| crystal | symmetry | system | method | remark | result | experiment |
|---|---|---|---|---|---|---|
| Sb₃S₃O | P6₃/m | - | MACE-MPA-0 (machine-learned potential) | - | average volume per atom 25.4 Å^3/atom | - |
| ordered Zr₀.₇₅Hf₀.₂₅Se₀.₅Te₁.₅ | P2/m | -1.2% isotropic strain within the (010) plane | v2-sregTM | - | D(E) averaged from about 0.4 eV below to about 0.4 eV above EF 0.252 states/eV per atom | - |
| C₂₉H₂₃OP | Cc | under 1 GPa pressure | r2SCAN+D3(BJ) | - | average volume per atom 9.3 Å^3/atom | C29H23OP (Cc) at ambient pressure: volume 10.57 Å³/atom (273 K, diffraction) |
| C₄H₇I₂NS₂ | Cc | - | MS-PBEl | doubtful | hole effective mass (harmonic mean over directions) 4.010 m₀ | - |
| Cd2Al2SiGeO8F2 | C2 | - | HSE | - | calculated band gap 4.45 eV | - |
| ordered SrSe₀.₂₅Te₀.₇₅ | Cmmm | uniaxially strained by +2.4% along [100] | PET-MAD-S 1.6 (machine-learned potential) | - | average volume per atom 36.1 Å^3/atom | - |
| CaRuNi₃O₈ | R3̄m | at the lattice parameters of BaRuNi₃O₈ | GGA-PBEsol | - | D(E) averaged from about 0.4 eV below to about 0.4 eV above EF 0.694 states/eV per atom; degree of spin polarisation around EF -0.54 %; maximum local spin moment 0.945 μB | - |
| Ag₂CuSn₂ | C2/m | - | GGA-PBEsol | - | calculated band gap 0.00 eV | - |
| CrAl₅ | P6̄2m | - | GGA-PBEsol | - | net spin moment 0.19 μB per atom | - |
| Sn2S3Te | P3m1 | -1.5% uniaxial strain along [1-100] | rMS-RPBEl | - | calculated band gap 0.00 eV | - |
| W₃Se₂Te₄ | P6̄m2 | +1% isotropic strain within the (0001) plane | r2SCAN+rVV10 | - | average volume per atom 25.2 Å^3/atom | - |
| Pb₇SSe₅Te | R3m | uniaxially strained by -1.5% along [0001] | HSE | - | calculated band gap 0.72 eV | - |
| B2 lanthanum antimonide | - | - | r²SCAN | - | average volume per atom 31.3 Å^3/atom | LaSb (Fm-3m): volume 33.93 Å³/atom (diffraction) |
| ordered Zn₀.₂Cd₀.₈S₀.₈Se₀.₂ | P1 | uniaxially strained by -0.5% along [010] | HSE | - | calculated minimum vertical band gap 2.119 eV; ΔE vs. the undeformed cell 0.159 meV per atom; σ (uniaxial, tension positive) -0.287 GPa | - |
| ordered PbGe₀.₂Sn₀.₈ | R3m | - | LAK | - | D(E) averaged from about 0.2 eV below to about 0.2 eV above EF 0.183 states/eV per atom | - |
| TiGeO4 | Cmmm | - | PBE0 | - | calculated band gap 3.51 eV | - |